DFT results

| compound | space group | case | functional | remark | highest-frequency Γ mode without LO–TO splitting [cm^-1] | experimental value |
|---|---|---|---|---|---|---|
| tetragonal GeSi₅ | No. 119 | - | GFN1-xTB (tight binding) | without LO-TO splitting | 440 | - |
| cubic Pt₃Au intermetallic | No. 221 | at the lattice parameters of Ni₃Au | EAM (force field) | without LO-TO splitting | 223 | - |
| tetragonal SbBP₂ | No. 115 | - | PET-OMat-S (machine-learned potential) | without LO-TO splitting | 714 | - |
| rhombohedral gallium fluoride | - | at the lattice parameters of AlF₃ | PBEsol | without LO-TO splitting | 655 | - |
| trigonal BaSrCaMgGe₂O₈ | No. 156 | - | rigid-ion Morse (force field) | without LO-TO splitting | 949 | - |
| tetragonal SnFCl | No. 129 | - | PBEsol | without LO-TO splitting | 281 | - |
| tetragonal In₂PAs | No. 115 | biaxial ε∥ = +1.5%, (001) plane | PET-OMAD-S (machine-learned potential) | without LO-TO splitting | 292 | - |
| 1T-HfS2 | P-3m1 | - | LDA | without LO-TO splitting | 341 | highest zone-centre phonon 336 cm⁻¹ (single crystal, Raman scattering) |
| β-lithium nitride | No. 194 | - | MACE-MPA-0 (machine-learned potential) | without LO-TO splitting | 596 | - |
| monoclinic Co₄GeSi₃ | No. 4 | - | PET-OMat-S (machine-learned potential) | without LO-TO splitting | 429 | - |
| cubic Zr₃Sn intermetallic | No. 225 | uniaxial strain ε = +4.5% along [111] | PBEsol | without LO-TO splitting | 189 | - |
| zincblende scandium nitride | - | - | PBEsol | without LO-TO splitting | 502 | ScN (Fm-3m): highest zone-centre phonon 340.7 cm⁻¹ (film, spectroscopic ellipsometry) |
| orthorhombic Al₄PAs₃ | No. 38 | - | r2SCAN | without LO-TO splitting | 405 | - |
| trigonal SiGe | No. 156 | +1.6% equibiaxial strain in (0001), other strain components zero | Tersoff (force field) | without LO-TO splitting | 489 | Si0.5Ge0.5 (diamond-type random alloy, Fd-3m): highest zone-centre phonon 490 cm⁻¹ (film, 300 K, Raman scattering) |
| rhombohedral Ta₂WN₃ (tantalum tungsten nitride) | No. 155 | - | SevenNet-l3i5 (machine-learned potential) | without LO-TO splitting | 523 | - |
| cubic niobium nitride (NbN) | No. 225 | 8 GPa | PBE | without LO-TO splitting | 407 | - |
| trigonal GeSi₃ | No. 156 | biaxial ε∥ = +1.5%, (0001) plane | GFN1-xTB (tight binding) | without LO-TO splitting | 420 | Si0.75Ge0.25 (diamond-type random alloy, Fd-3m): highest zone-centre phonon 502 cm⁻¹ (film, 300 K, Raman scattering) |
| spinel tin nitride | No. 227 | - | PBE | without LO-TO splitting | 700 | - |
| Li6SiWO8 | Pm | - | PET-OMAD-S (machine-learned potential) | without LO-TO splitting | 913 | - |
| Li2TiSiO5 | P4/nmm | +1.5% biaxial strain in the (001) plane | PBEsol | without LO-TO splitting | 965 | - |
| tetragonal ScBiO₂S | No. 107 | - | MACE-MPA-0+D3(BJ) (machine-learned potential) | without LO-TO splitting | 535 | - |
| rhombohedral CsNaF₂ (cesium sodium fluoride) | No. 166 | biaxial ε∥ = +1.5%, (0001) plane | PBE | without LO-TO splitting | 248 | - |
| rhombohedral LiWO₃ (lithium tungsten oxide) | No. 167 | - | r2SCAN+D3(BJ) | without LO-TO splitting | 831 | - |
| cubic CuCd intermetallic | No. 221 | biaxial ε∥ = +1%, (001) plane | PET-OMat-S (machine-learned potential) | without LO-TO splitting | 155 | - |